Simulation summary

Ag1 O3 Ta1 (C2/m, no. 12) by HSE06 → computed smallest direct gap 3.611 eV, median energy of the optical transitions 8.967 eV
Hf2 Se7 Sr3 (I4/mmm, no. 139), at the lattice parameters of Ba3Hf2Se7 by HSE06 → computed smallest direct gap 1.446 eV
CaGeCl4 (C2/m), on the lattice of CaSnCl4 by DD-RSH-CAM → computed smallest direct gap 5.282 eV
Sc3Ga2N5 (I-4m2) by HSE06 → computed smallest direct gap 3.236 eV
Bi1 F1 S1 (P63mc, no. 186), at the lattice parameters of BiSeF by HSE06+D3(BJ) → computed smallest direct gap 2.685 eV, hole mass (harmonic mean over directions) 0.744 m_e
Ba1 Ca1 Pb1 (Pnma, no. 62) by MGGAC → computed smallest direct gap 0.742 eV
C20 F18 N4 (P-1, no. 2) by DD-RSH-CAM → computed smallest direct gap 4.945 eV
GaAl4As2Sb3 (I-4m2), -0.5% biaxial strain in the (001) plane by r2SCAN → computed smallest direct gap 1.232 eV
wurtzite CdSe (P63mc) by DD-r2SCANH → computed smallest direct gap 1.921 eV [lab value: band gap = 1.75 eV (hexagonal, 293 K)]
SnSiO4 (P312) by HSE06 → computed smallest direct gap 3.837 eV
tetragonal SrZrO3 (I4/mcm), at 3 GPa by AM05 → computed smallest direct gap 3.689 eV
Se4 Te1 Zr1 (C2/m, no. 12), -3% (100) biaxial strain by evGW0@r2SCAN → computed smallest direct gap 1.009 eV
InGaAl3Sb5 (Cm), +1.6% biaxial strain in the (001) plane by r2SCANh → computed smallest direct gap 1.293 eV
Cd1 H6 Sr2 (I4/mmm, no. 139) by PBEsol → computed smallest direct gap 1.804 eV
Br1 Cs1 I1 Rb1 (P4/mmm, no. 123), uniaxially strained by -3% along [100] by B3PW91 → computed smallest direct gap 5.402 eV
Ba2 O4 Sn1 (Fddd, no. 70) by AM05 → computed smallest direct gap 2.745 eV
KAlSe2 (I-42d), at 2 GPa by MN15 → computed smallest direct gap 5.040 eV
Br6 Pd1 S2 (P-1, no. 2), at p = 4 GPa by B1WC → computed smallest direct gap 1.933 eV
Ag1 I5 Na4 (R-3m, no. 166) by GW (G0W0@r2SCAN) → computed smallest direct gap 4.437 eV
Br2 H1 K1 (I4/mcm, no. 140) by GW (G0W0@r2SCAN) → computed smallest direct gap 6.963 eV
YScO4 (Cm), +1% biaxial strain in the (001) plane, other dimensions held by PBEsol → computed smallest direct gap 3.438 eV
Mg5CdS2Se4 (P1) by revM11 → computed smallest direct gap 8.103 eV
Ge4 Si1 (R-3m, no. 166), +2% (11-20) biaxial strain by HSE06 → computed smallest direct gap 0.745 eV [lab value: Si0.2Ge0.8 (hexagonal (lonsdaleite, 2H) random alloy, P63/mmc): band gap = 0.57 eV (nanostructure, 4 K, photoluminescence)]
BaSbSe2F (P21/c) by r2SCAN+D3(BJ) → computed smallest direct gap 1.713 eV
monoclinic AgCNS, applied [100]–[010] shear of +4.5% by CAM-B3LYP → computed smallest direct gap 6.824 eV
Br2 Na1 O4 P3 (Amm2, no. 38) by PBEsol → computed smallest direct gap 1.328 eV
In4AlP4As (R3m), +1% biaxial strain in the (11-20) plane by r2SCAN → computed smallest direct gap 0.791 eV
tetragonal BaWO4, initial structure: I41/a by HSE06 → computed smallest direct gap 6.263 eV
ZnO (I4/m) by HSE06 → computed smallest direct gap 2.772 eV [lab value: ZnO (P63mc): band gap = 3.2 eV (bulk)]
Li2CuTaS4 (Pc) by r2SCAN → computed smallest direct gap 1.835 eV
Hg2Be3S4Se (I-4m2) by HSE06 → computed smallest direct gap 2.404 eV
Cd1 Pb5 S2 Se4 (P1, no. 1) by LDA → computed smallest direct gap 0.556 eV